DFT results

[the Bethe-Salpeter equation for an X-ray absorption spectrum (on r2SCAN's bands)] As1 Ge2 Hg2 P3 [C2] (remark: at one of P's 2 sites): P K-edge XANES first-peak cross section (BSE) = 0.35 Mb
[HSE] Tm2O2(CN2) [P-3m1] (remark: 4f levels left out): calculated energy band gap = 5.3 eV
[r²SCAN] Ag1 Pb1 Y1 [P-62m]: bulk modulus K = 73 GPa
[r²SCAN] stillwellite-type SrBPO5, (21-30) slab: surface energy σ = 0.8 J/m^2
[r2SCAN+rVV10] As1 Ce1 F1 O4 [Pnma]: V/N = 15 Å³/atom [expt.: volume = 14.33 Å³/atom (120 K, diffraction)]
[HSE06, on the structure from r2SCAN+U, of the electrons alone, at long wavelengths] Ho2 Mn2 O7 [Fd-3m]: refractive index from the HSE06 hybrid functional = 2.479, Δn (HSE06) = 0.000
[r²SCAN] Ge2 O6 Zr1 [Pbcn]: optical dielectric constant = 4.46, lowest Γ-point optical vibrational wavenumber = 100 cm-1, highest optical phonon frequency for q → 0 including the nonanalytic term = 830 cm-1, mean polar phonon frequency = 289 cm-1
[Boltzmann equation in r2SCAN, with K's mass set to 133] K4Hf5O12 [P-3m1], temperature: 300, mass of: K, mass: 133.0: relative coherence contribution to the lattice thermal conductivity at 300 K (BTE, r2SCAN, one element's mass changed) = 15.80 %, four-phonon contribution to the total scattering rate of heat-carrying phonons at 300 K with one element's mass modified (BTE, r2SCAN) = 8.7 %, phonon mean free path at 50% cumulative lattice thermal conductivity at 300 K (BTE, r2SCAN, one element's mass changed) = 19.2 nm, lattice thermal conductivity along the a axis at 300 K from the Boltzmann transport equation in r2SCAN with the atomic mass of one element changed = 3.69 W/(m·K), b-axis lattice thermal conductivity at 300 K (BTE, r2SCAN) with the atomic mass of one element changed = 3.69 W/(m·K), c-axis lattice thermal conductivity at 300 K from the Boltzmann transport equation in r2SCAN with the atomic mass of one element altered = 2.20 W/(m·K)